DFT results

AlGa3B4N4P4 (space group P-6m2, hexagonal); HSE06@PBE; computed band gap 0.59 eV
HfWCN (space group Pmn2_1, orthorhombic); DFT (LDA); DOS within ~0.2 eV of EF 0.644 states/eV per atom
TaNbFe4Ga2 (space group R-3m, rhombohedral); DFT-PBE; D_calc 10.23 g/cm3; average nearest-neighbor distance 2.559 Å; a-axis length 4.180 Å; unit-cell edge length c 20.48 Å; mean Ga-site bond distance (CN = 8) 2.560 Å
K3Sb (space group P6_3/mmc, hexagonal); PET-OMAD-S (machine-learned potential); volume per atom 41.7 Å³/atom [expt.: volume = 42.02 Å³/atom (diffraction)]
CuInSe2 (space group P-4m2, tetragonal), uniaxial strain ε = +3% along [001]; PBE+D3(BJ); volume per atom 24.6 Å³/atom [expt.: unstrained CuInSe2 (I-42d): volume = 24.26 Å³/atom (diffraction)]
AgCuIn (space group P3m1, trigonal); MACE-MPA-0 (machine-learned potential); volume per atom 17.6 Å³/atom
La3Mn3Sb4 (space group Fdd2); DFT-PBE; volume per atom 25.5 Å³/atom
Ba2HfTiO6 (space group Fm-3m, cubic); r2SCAN+rVV10; E_f -3.61 eV/atom
rock-salt NdS, under uniaxial strain of +2.4% in the [001] direction, other dimensions fixed; CHGNet 0.3.0 (machine-learned potential) (remark: without LO-TO splitting); maximum zone-center phonon frequency (no LO-TO splitting) 196 cm^-1
Mo6C5 (space group C2/m, monoclinic), ε_biax = +1.6% in the (001) plane; LAK; volume per atom 11.9 Å³/atom
Ru3NiCuAl3 (space group Amm2, orthorhombic), ε_biax = -0.5% in the (001) plane; DFT-PBEsol; volume per atom 12.7 Å³/atom
PtNiGeSi (space group Pmn21); MACE-MPA-0 (machine-learned potential); lowest optical phonon frequency at Γ (imaginary shown as negative) 64.36 cm^-1
TaNbN2 (space group Imm2, orthorhombic), 75% unlike-species pairs, Imm2 ordering; DFT-PBE; computed band gap 0.00 eV
Ba2ZrMnO6 (space group P4/mmm); BLYP (remark: not the ground state; doubtful: it includes the strain energy of another functional's geometry); E_f -2.96 eV/atom
B2 NiSi (space group Pm-3m); BLYP; DOS within ~0.2 eV of EF 0.391 states/eV per atom; average electron speed at the Fermi level 6.537 10⁵ m/s; relative energy E_rel (reference: P213 structure) 133.1 meV atom⁻¹
H2HfWO6 (space group R-3, rhombohedral); DFT-PBE; hole effective mass (harmonic mean over directions) 0.766 m_e
NaLiS2 (space group P6_3/mmc, hexagonal), uniaxial strain ε = +0.8% along [1-100]; PBE0@PBE; computed band gap 2.71 eV
orthorhombic Ta3N5, ε_biax = -1% in the (001) plane; DFT-PBEsol; hole effective mass (harmonic mean over directions) 0.520 m_e; total energy per atom referenced to zero strain 4.237 meV atom⁻¹; mean in-plane stress (negative in compression) -5.256 GPa
NaBi (space group P4/mmm); DFT-PBE; a-axis length 3.443 Å; unit-cell edge length c 4.910 Å; D_calc 6.619 g/cm3; average nearest-neighbor distance 3.443 Å [expt.: a = 3.47, c = 4.81 Å (NaBi type), density = 6.65 g/cm³ (X-ray)]
MgGeN2 (space group R3m, rhombohedral); DFT-HSE06; computed band gap 1.28 eV [expt.: MgGeN2 (Pna21): band gap = 4.28 eV (film, optical transmittance)]
W2S3Se, freestanding sheet, isotropic in-plane strain of +4%; DFT (LDA) (remark: doubtful); CBM depth below vacuum 4.62 eV
GeO, freestanding sheet; DFT-HSE06; ionization potential (IP) 6.26 eV
MgZnO2 (space group P3m1, trigonal), ε_biax = +1.5% in the (0001) plane; DFT-PBEsol; static dielectric constant ε0 8.0
CaF2-type CoSi2; GFN1-xTB (tight binding) (remark: without LO-TO splitting); maximum zone-center phonon frequency (no LO-TO splitting) 336 cm^-1